zinc blende iron mononitride, +1.6% [110] uniaxial strain
functional: GGA-PBEsol
crystallographic density Dx: 6.349 g/cc
⟨dNN⟩: 1.807 Å
shortest Fe nearest-neighbour distance: 1.807 Å
maximum distance from Fe to its first-shell neighbors: 1.814 Å
average lateral strain: -0.582 %

boron arsenide in P6_3/mmc, biaxial ε∥ = -1.5%, (0001) plane
functional: DFT-LDA
volume per atom: 17.0 A^3/atom
experiment: unstrained BAs (F-43m): volume = 13.63 Å³/atom (diffraction)

chromium gallium carbide MAX phase in P6_3/mmc, -3% [1-100] uniaxial strain
functional: GGA-PBEsol
lattice constant a: 2.778 Å
lattice parameter c: 12.51 Å
crystallographic density Dx: 7.253 g/cc
⟨dNN⟩: 2.094 Å
shortest C nearest-neighbour distance: 1.924 Å
maximum distance from C to its first-shell neighbors: 1.950 Å
experiment: unstrained Cr2GaC (MAX phase, P63/mmc): a = 2.88, c = 12.61 Å; unstrained Cr2GaC (P63/mmc): density = 6.81 g/cm³ (theoretical density from lattice parameters)

Co5Ni2SiGe3 in P-6m2, P = 9 GPa
functional: GGA-PBEsol
lattice constant a: 3.837 Å
lattice parameter c: 9.603 Å
crystallographic density Dx: 8.925 g/cc
⟨dNN⟩: 2.274 Å
shortest Si nearest-neighbour distance: 2.215 Å
maximum distance from Si to its first-shell neighbors: 2.509 Å

RbYS2 in R-3m
functional: r²SCAN
volume per atom: 27.4 A^3/atom
experiment: volume = 26.95 Å³/atom (302 K, diffraction)

AgGaSeTe in Fmmm
functional: GGA-PBE
volume per atom: 24.8 A^3/atom

rock salt vanadium monohydride in Fm-3m
functional: GGA-PBEsol
volume per atom: 7.4 A^3/atom

Heusler Ru2FeSn
functional: SevenNet-l3i5 (machine-learned potential)
formation enthalpy: 0.03 eV/atom

Cu4ClI3 in Cm
functional: GFN1-xTB (tight binding)
hole effective mass mh* harmonically averaged over directions: 1.166 m₀
G_VRH: 16.19 GPa
polycrystalline Young's modulus (Hill): 44.09 GPa
Poisson's ratio (Voigt–Reuss–Hill average): 0.362
speed of sound (longitudinal, polycrystalline): 3.839 km s⁻¹

InS in R3m
functional: CHGNet 0.3.0+D3(BJ) (machine-learned potential)
remark: without LO-TO splitting
ω_max(Γ): 235 cm-1
experiment: InS (Pnnm): highest zone-centre phonon = 317.6 cm⁻¹ (single crystal, 300 K, Raman scattering)

K2SbNbO6 in Pmm2
functional: LAK
remark: doubtful
hole effective mass mh* harmonically averaged over directions: 1.288 m₀

Mo4SSeTe6 in P3m1, +1% biaxial strain in the (10-10) plane
functional: rev-vdW-DF2
volume per atom: 24.1 A^3/atom